Simulation summary

PBE+D3(BJ) gives an isolated sheet of 1T-HfSe2 (thickness of 4 layers) an average nearest-neighbor distance ⟨d_NN⟩ of 2.672 angstrom, a thickness between the outermost atoms of 21.42 angstrom and an avg. interlayer spacing of 6.082 angstrom.
Experiment gives Bi (R-3m) a work function of 4.31 eV (298 K, photoelectric). DFT-LDA predicts that the (0001) surface of rhombohedral Bi (R-3m) (15.5 Å film) has a work function of 4.2 eV.
DFT-LDA gives the (11-20) face of YAlO3 (R-3c) (t_film = 10.5 Å) a calculated energy gap of 4.0 eV.
DFT (PBEsol) predicts that MnCoAs (Pmm2) has an electronic DOS in a window of about ±0.2 eV centered on the Fermi energy of 0.637 states/eV per atom, a spin polarization around the Fermi energy of -48.25 % and a highest spin magnetic moment among all atomic sites of 2.699 Bohr magnetons.
DFT (PBE) gives Li2N2S3O3 (C2) a CBM effective mass of 1.18 m_e.
DFT (PBE) gives the (010) face of ordered Sn0.5Si0.5O2 (Cmmm) (t_film = 9.7 Å) a conduction band minimum below the vacuum level of 5.4 eV.
hybrid DFT (HSE06) gives the (100) face of B3NP2 (Imm2) (t_film = 9.0 Å) a calculated energy gap of 2.0 eV.
DFT (PBEsol) predicts that the (010) surface of ZrHfO4 (P21/m) (5.2 Å film) has a calculated energy gap of 3.0 eV.
revPBE predicts that the (001) face of rock-salt InN (t_film = 13.9 Å) (remark: doubtful) has a work function of 4.1 eV.
PBE+D3(BJ) predicts that BiSbTe3 (P2/m) has a mean atomic volume of 33 Å³/atom.
As measured, CdV2O6 (C2/m) has a volume of 12.01 Å³/atom (diffraction). DFT (PBEsol) gives brannerite-type CdV2O6 a mean atomic volume of 12 Å³/atom.
DFT (PBEsol) gives the (100) face of Ni2CuSn (Ama2) (t_film = 8.5 Å) an average nearest-neighbor distance ⟨d_NN⟩ of 2.521 angstrom, a slab thickness between the outermost nuclei of 6.771 angstrom and a smallest interatomic separation of 2.472 angstrom.
DFT (PBE) predicts that a neutral Mn vacancy in MnFeNi (I4mm) (54-atom supercell) (remark: doubtful) has a total spin moment m_s of the cell of 1.37 Bohr magnetons.
hybrid DFT (HSE06) predicts that the (100) surface of Pb3S2Se (C2/m) (12.9 Å film) has a calculated minimum direct band gap of 1.579 eV.
PBE0 predicts that ZnCdSSe (I212121) (remark: doubtful: it includes the strain energy of another functional's geometry) has a Cd2SSe–Zn2SSe mixing energy (P-4m2 endmembers as reference) of 5.623 meV atom⁻¹.
DFT (PBE) gives a neutral O interstitial in hexagonal WSi2 (P6222) (27-atom supercell) a calculated energy of the lowest unoccupied state relative to the highest occupied state of 0.000 eV.
DFT (PBEsol) predicts that an In dopant on a Sn site in SrSnO3 (R-3) (1 of 6 replaced) has a total spin moment m_s of the cell of 1 Bohr magnetons and a highest spin magnetic moment among all atomic sites of 0.133 Bohr magnetons.
PBE+D3(BJ) gives an isolated sheet of ordered Zr0.5Ti0.5Te2 (P2/m) (1L) a cleavage energy E_cl of 0.6 J/m^2.
r²SCAN+rVV10 predicts that Ti2Ru2IrRhAl2 (I4mm) has an electronic DOS in a window of about ±0.4 eV centered on the Fermi energy of 0.247 states/eV per atom.
MACE-MPA-0+D3(BJ) (machine-learned potential) predicts that neutral antisite S on the Sn sublattice in HfSnS3Se (P3m1) (24-atom cell, chemical potentials of the pure elements) has a formation energy of 3.1 eV.
DFT-LDA predicts that a neutral Ge vacancy in ordered Si0.5Ge0.5O2 (Cmmm) (24-atom supercell) (remark: doubtful) has a total spin moment m_s of the cell of 0.446 Bohr magnetons and a highest spin magnetic moment among all atomic sites of 0.058 Bohr magnetons.
optB88-vdW gives a sheet of Hg2GeO4 (Fddd) (1 layer) a calculated energy gap of 2.6 eV.
DFT-LDA predicts that the neutral Al self-interstitial in ordered AlSe0.5S0.5 (R3m) (28-atom supercell) (remark: doubtful) has a total spin moment m_s of the cell of 0.000 Bohr magnetons and a highest spin magnetic moment among all atomic sites of 0.000 Bohr magnetons.
DFT (r2SCAN) gives the (100) face of YCu2 (Imma) (t_film = 4.2 Å) a work function of 3.6 eV.
DFT-LDA predicts that an isolated sheet of brucite (MgH2O2) (thickness of 2 layers) has a cleavage energy E_cl of 0.7 J/m^2.
DFT (PBEsol) gives the (010) face of Na2LiN3O6 (Imm2) (t_film = 15.4 Å) an average nearest-neighbor distance ⟨d_NN⟩ of 1.529 angstrom, a slab thickness between the outermost nuclei of 13.72 angstrom and a smallest interatomic separation of 1.261 angstrom.
DFT (PBE) gives neutral antisite Y on the Sc sublattice (site 2 of 3) in YSc2N3 (P-3m1) (36-atom supercell) a mean radial shift ⟨Δr⟩ of the defect's first neighbours (negative if inward) of 0.068 angstrom and a maximum change in position of a host atom of 0.068 angstrom.
DFT (PBE) predicts that MgCd2SeTe2 (P3m1) has a unit-cell edge length a of 4.541 angstrom, a lattice parameter c of 11.13 angstrom, a density of 4.874 g/cc, an average nearest-neighbor distance ⟨d_NN⟩ of 2.761 angstrom and a smallest interatomic separation of 2.695 angstrom.
DFT (PBE) gives a neutral In vacancy (site 1 of 5) in In5AlN6 (P3m1) (36-atom cell) a mean radial shift ⟨Δr⟩ of the defect's first neighbours (negative if inward) of 0.208 angstrom and a maximum change in position of a host atom of 0.268 angstrom.
DFT-LDA gives ScLa2AlO6 (R-3) a density of 6.372 g/cc, an average nearest-neighbor distance ⟨d_NN⟩ of 2.008 angstrom, a unit-cell edge length a of 5.513 angstrom, a lattice parameter c of 13.24 angstrom and an avg. distance from La to its 6 NNs of 2.548 angstrom.
DFT (PBE) predicts that WMo2 (Cmmm) has an electronic DOS in a window of about ±0.2 eV centered on the Fermi energy of 0.550 states/eV per atom.
SevenNet-l3i5 (machine-learned potential) predicts that a neutral K vacancy in perovskite KMgF3 (Pm-3m) (40-atom cell, from the pure elements) has a formation energy of 5.3 eV.